In2GaAlN4 (P-42m), -1% biaxial strain in the (001) plane / r²SCAN / unit-cell parameter a 4.644 Å / cell length c 4.817 Å / calculated density 6.111 g/cc / ⟨dNN⟩ 1.974 Å / shortest Al–neighbor distance in the first coordination shell 1.908 Å / longest Al–neighbour distance in the first coordination sphere 1.908 Å
B2AsN (P-4m2), +1% biaxial strain in the (001) plane / HSE / unit-cell parameter a 3.001 Å / cell length c 4.247 Å / calculated density 4.800 g/cc / ⟨dNN⟩ 1.783 Å / shortest B–neighbor distance in the first coordination shell 1.718 Å / longest B–neighbour distance in the first coordination sphere 1.718 Å
Na₂CN₂ (sodium cyanamide) (C2/m, no. 12) / r²SCAN / unit-cell parameter a 5.015 Å / b lattice parameter 4.953 Å / cell length c 5.441 Å / calculated density 2.235 g/cc / ⟨dNN⟩ 1.701 Å / ∠(a, c) of the conventional cell 109.0 °
CaMo₂O₄ (Cmcm, no. 63) / r²SCAN / unit-cell parameter a 3.302 Å / b lattice parameter 9.436 Å / cell length c 10.14 Å / calculated density 6.219 g/cc / ⟨dNN⟩ 2.098 Å / Ca–neighbour distance averaged over the 6 closest atoms 2.421 Å
GaAlB3N5 (R3m) / r²SCAN / unit-cell parameter a 2.807 Å / cell length c 34.53 Å / calculated density 4.213 g/cc / ⟨dNN⟩ 1.622 Å / shortest Al–neighbor distance in the first coordination shell 1.785 Å / longest Al–neighbour distance in the first coordination sphere 1.875 Å
YGe3 (Cmcm) / GGA-PBEsol / unit-cell parameter a 3.990 Å / b lattice parameter 20.71 Å / cell length c 3.876 Å / calculated density 6.362 g/cc / ⟨dNN⟩ 2.603 Å / shortest Y–neighbor distance in the first coordination shell 2.920 Å
TeO₃ (tellurium trioxide) (R3̄c, no. 167) / r²SCAN / unit-cell parameter a 4.936 Å / cell length c 13.06 Å / calculated density 6.349 g/cc / ⟨dNN⟩ 1.914 Å / minimum pair distance r_min around Te sites 1.914 Å [experiment: a = 4.896, c = 13.022 Å (diffraction), density 5.07 g/cm³]
Si₃C₂ (Cm, no. 8), -1.6% biaxial strain in the (001) plane / r²SCAN / unit-cell parameter a 17.68 Å / b lattice parameter 2.892 Å / cell length c 4.721 Å / calculated density 3.080 g/cc / ⟨dNN⟩ 1.841 Å / shortest Si–neighbor distance in the first coordination shell 1.827 Å